Calculated properties

Crystal, Symmetry, System, Functional, Result, observed
MoO3, Pm-3m, "Nb substituting for Mo, 1 in 8", DFT-PBEsol, lattice parameter a 3.804 angstrom; avg. dopant–NN distance (6 neighbors) 1.950 angstrom; change in average atomic volume 1.293 %, -
HgSe2Zn, "P3m1, trigonal", -, DFT-PBEsol, lattice parameter a 4.144 angstrom; c 20.62 angstrom, -
As2NaSn2, "R-3m, rhombohedral", -, DFT-PBE, lattice parameter a 4.062 angstrom; c 28.02 angstrom; density ρ 5.104 g/cm³; average nearest-neighbor distance ⟨dNN⟩ 2.798 angstrom; minimum atomic pair distance r_min 2.717 angstrom, "a = 4.004, c = 27.594 Å (trigonal layered, SnAs bilayers, hexagonal setting, powder XRD)"
Cd2ClP, "P3m1, trigonal", -, DFT-r2SCAN, lattice parameter a 4.328 angstrom; c 6.916 angstrom; density ρ 4.310 g/cm³; average nearest-neighbor distance ⟨dNN⟩ 2.541 angstrom; minimum atomic pair distance r_min 2.443 angstrom, -
BrClN2Ti2, "R3m, rhombohedral", "S incorporated on the Cl sublattice, sublattice concentration 1/4", PBE+D3(BJ), lattice parameter a 3.388 angstrom; c 27.43 angstrom; avg. dopant–NN distance (6 neighbors) 2.684 angstrom; change in average atomic volume -1.010 %, -
GeSc2SeTe3, "Imm2, orthorhombic", -, DFT-PBEsol, lattice parameter a 5.701 angstrom; unit cell dimension b 5.723 angstrom; c 11.46 angstrom; density ρ 5.548 g/cm³; average nearest-neighbor distance ⟨dNN⟩ 2.792 angstrom; mean nearest-neighbour (NN) distance of tellurium for a coordination number of 4 2.859 angstrom, -
C5NbTa4, "C2/m, monoclinic", "N incorporated on the C sublattice (next to 6 Ta), sublattice concentration 1/15", DFT-PBE, lattice parameter a 10.51 angstrom; unit cell dimension b 3.165 angstrom; c 7.757 angstrom; avg. dopant–NN distance (6 neighbors) 2.297 angstrom; change in average atomic volume -0.146 %, -
Hf2SnSiO8, I-4m2, "Ga substituting for Si, 1 in 4", DFT-PBE, lattice parameter a 6.760 angstrom; c 6.529 angstrom; avg. dopant–NN distance (4 neighbors) 1.847 angstrom; change in average atomic volume 1.383 %, -